In the lab, HfB2O5 (P21/c) shows a = 4.384, b = 6.905, c = 8.973 Å (X-ray diffraction, on the paper's own axes).
Task: estimate the r²SCAN+D4 result for HfB2O5 (P21/c).
Answer: lattice constant a 4.375 Å, lattice constant b 6.897 Å, lattice constant c 8.955 Å and cell angle β 90.76 degrees

When PbSe (Fm-3m) is measured, a = 6.14 Å (powder, X-ray diffraction).
Task: estimate the OFR2 result for rock-salt PbSe (Fm-3m).
Answer: lattice constant a 6.100 Å

Measurements on KBH4 (P42/nmc) find a = 4.684, c = 6.571 Å (diffraction).
Task: estimate the AM05 result for KBH4 (P42/nmc).
Answer: lattice constant a 4.733 Å and lattice constant c 6.654 Å

As measured, YGa2 (P6/mmm) has a = 4.197, c = 4.094 Å (polycrystal, powder X-ray diffraction).
Task: estimate the r²SCAN+D4 result for YGa₂ (P6/mmm).
Answer: lattice constant a 4.164 Å and lattice constant c 4.111 Å

Experiment gives Cd3As2 (I41/acd) a = 12.67, c = 25.48 Å (α, body-centered tetragonal, single crystal, X-ray Weissenberg photographs).
Task: estimate the DFT (PBEsol) result for Cd3As2 (I41/acd).
Answer: lattice constant a 12.602 Å and lattice constant c 25.430 Å

Measurements on V4O7 (P-1) find a = 5.504 Å (four-circle X-ray diffraction, on the paper's own axes).
Q: What does PBE0 give for tetravanadium heptoxide (P1̄)?
A: The lattice constant a is 5.524 Å, the lattice constant b is 6.833 Å, the lattice constant c is 6.959 Å, the cell angle α is 63.46 degrees, the cell angle β is 71.36 degrees and the cell angle γ is 76.33 degrees.

Q: What does revPBE+D3 give for Mg₄₈Si₃₄O₈₅(OH)₆₂ (Pm)?
A: The lattice constant a is 7.203 Å, the lattice constant b is 9.265 Å, the lattice constant c is 43.514 Å and the cell angle β is 90.93 degrees.

Experiment gives FeGa3 (P42/mnm) a = 6.267, c = 6.56 Å (tetragonal, powder XRD).
Task: estimate the optB86b-vdW result for iron trigallide (P4₂/mnm).
Answer: lattice constant a 6.226 Å and lattice constant c 6.527 Å

In experiments on Ru2MnGe (Fm-3m), a = 5.985 Å (powder).
Q: What does r²SCAN+rVV10 give for Ru2MnGe (Fm-3m)?
A: The lattice constant a is 5.954 Å.

Experiment gives Ni2HfGa (Fm-3m) a = 6.045 Å (diffraction).
Q: What does r2SCAN meta-GGA give for Ni₂HfGa (Fm3̄m)?
A: The lattice constant a is 6.025 Å.

In the lab, MgTi2O5 (Cmcm) shows a = 3.745, b = 9.728, c = 9.99 Å (diffraction, on the paper's own axes).
Task: estimate the r2SCAN meta-GGA result for pseudobrookite-type magnesium dititanate.
Answer: lattice constant a 3.736 Å, lattice constant b 9.741 Å and lattice constant c 10.039 Å

In experiments on HfPtSn (F-43m), a = 6.31 Å (diffraction).
Task: estimate the HSE06 hybrid DFT result for HfPtSn (F4̄3m).
Answer: lattice constant a 6.338 Å

In the lab, Pd2HfIn (Fm-3m) shows a = 6.53 Å (L2_1 Heusler, polycrystal, powder XRD).
Q: What does vdW-DF-cx give for full-Heusler Pd₂HfIn?
A: The lattice constant a is 6.510 Å.

When FeSiO3 (Pbca) is measured, a = 5.236 Å (293 K, powder X-ray diffraction, on the paper's own axes).
Q: What does HSE06+D3 give for ferrosilite (ferrous metasilicate) (Pbca) (remark: D3 may have made this false)?
A: The lattice constant a is 5.217 Å, the lattice constant b is 18.367 Å and the lattice constant c is 9.009 Å.

When FePt (P4/mmm) is measured, a = 2.719, c = 3.722 Å (ordered FePt, small tetragonal cell).
Q: What does r2SCAN meta-GGA give for L10 iron platinum?
A: The lattice constant a is 2.733 Å and the lattice constant c is 3.725 Å.

Measurements on LiZnP (F-43m) find a = 5.755 Å (MgAgAs type).
Task: estimate the BLYP result for lithium zinc phosphide (F4̄3m).
Answer: lattice constant a 5.852 Å

Measurements on Be3Mn4Si3O12S (P-43n) find a = 8.291 Å (helvite).
Task: estimate the r²SCAN0 result for Be3Mn4Si3O12S (P-43n).
Answer: lattice constant a 8.252 Å

Experimentally, K2S (Fm-3m) has a = 7.391 Å (diffraction).
Q: What does MS2 give for antifluorite potassium sulphide?
A: The lattice constant a is 7.384 Å.

Experiment gives Ti5Si3 (P63/mcm) a = 7.475, c = 5.162 Å (D8_8).
Task: estimate the rev-vdW-DF2 result for pentatitanium trisilicide (P6₃/mcm).
Answer: lattice constant a 7.443 Å and lattice constant c 5.099 Å

Task: estimate the AM05 result for K₂Au₂SnS₄ (P1̄).
Answer: lattice constant a 7.409 Å, lattice constant b 8.400 Å, lattice constant c 9.333 Å, cell angle α 71.50 degrees, cell angle β 82.43 degrees and cell angle γ 68.28 degrees

When Cs3As (P63cm) is measured, a = 10.783, c = 11.147 Å (single crystal, 293 K, single-crystal X-ray diffraction).
Task: estimate the HSE06 hybrid DFT result for caesium arsenide (P6₃cm).
Answer: lattice constant a 10.945 Å and lattice constant c 11.306 Å

As measured, MnB (Pnma) has a = 5.539, b = 2.962, c = 4.127 Å (single crystal, 295 K, single-crystal X-ray diffraction, on the paper's own axes).
Q: What does r²SCAN+D3 give for beta-manganese monoboride?
A: The lattice constant a is 5.458 Å, the lattice constant b is 2.948 Å and the lattice constant c is 4.093 Å.

Measurements on Mg3(PO4)2 (P21/c) find a = 5.075, b = 8.236, c = 8.831 Å (powder XRD, on the paper's own axes).
Task: estimate the vdW-DF2 result for farringtonite (trimagnesium phosphate).
Answer: lattice constant a 5.152 Å, lattice constant b 8.368 Å, lattice constant c 8.976 Å and cell angle β 120.63 degrees

Experimentally, Cs2MgSn3Se8 (P212121) has a = 7.905, b = 12.766, c = 18.474 Å (293 K, diffraction, on the paper's own axes).
Task: estimate the PBE0 result for Cs₂MgSn₃Se₈ (P2₁2₁2₁).
Answer: lattice constant a 8.002 Å, lattice constant b 13.734 Å and lattice constant c 18.750 Å

In experiments on Ba2YInTe5 (Cmc21), a = 4.514, b = 20.087, c = 14.093 Å (153 K, diffraction, on the paper's own axes).
Task: estimate the DFT (PBE) result for Ba₂YInTe₅ (Cmc2₁).
Answer: lattice constant a 4.576 Å, lattice constant b 20.556 Å and lattice constant c 14.282 Å

In experiments on PdSe (P42/mbc), a = 11.565, c = 6.998 Å (153 K, diffraction).
Task: estimate the optB88-vdW result for palladium(II) selenide (P4₂/mbc).
Answer: lattice constant a 11.789 Å and lattice constant c 7.108 Å

Experiment gives V6O13 (C2/m) a = 11.922, b = 3.68, c = 10.138 Å (on the paper's own axes).
Task: estimate the HSE06 hybrid DFT result for V6O13 (C2/m).
Answer: lattice constant a 11.895 Å, lattice constant b 3.639 Å, lattice constant c 10.167 Å and cell angle β 100.92 degrees

In the lab, Y3Sc2Al3O12 (Ia-3d) shows a = 12.271 Å (diffraction).
Q: What does DFT (PBEsol) give for Y₃Sc₂Al₃O₁₂ garnet?
A: The lattice constant a is 12.293 Å.

In experiments on Ga2O3 (C2/m), a = 12.226, b = 3.039, c = 5.808 Å (295 K, powder X-ray diffraction, on the paper's own axes).
Task: estimate the rVV10 result for beta-Ga2O3 (C2/m).
Answer: lattice constant a 12.475 Å, lattice constant b 3.101 Å, lattice constant c 5.904 Å and cell angle β 103.71 degrees

In the lab, BaHgS2 (Pmc21) shows a = 4.217, b = 14.409, c = 7.335 Å (296 K, diffraction, on the paper's own axes).
Q: What does DFT (PBE) give for BaHgS₂ (Pmc2₁)?
A: The lattice constant a is 4.272 Å, the lattice constant b is 14.570 Å and the lattice constant c is 7.433 Å.

As measured, NiWO4 (P2/c) has a = 4.599, c = 4.907 Å (monoclinic wolframite, diffraction, on the paper's own axes).
Q: What does r²SCAN+rVV10 give for nickel(II) tungstate (P2/c)?
A: The lattice constant a is 4.562 Å, the lattice constant b is 5.642 Å, the lattice constant c is 4.889 Å and the cell angle β is 89.73 degrees.

Measurements on CuSbS2 (Pnma) find a = 6.016, b = 3.797, c = 14.499 Å (diffraction, on the paper's own axes).
Q: What does PBE0 give for chalcostibite copper antimony disulfide?
A: The lattice constant a is 6.066 Å, the lattice constant b is 3.803 Å and the lattice constant c is 14.611 Å.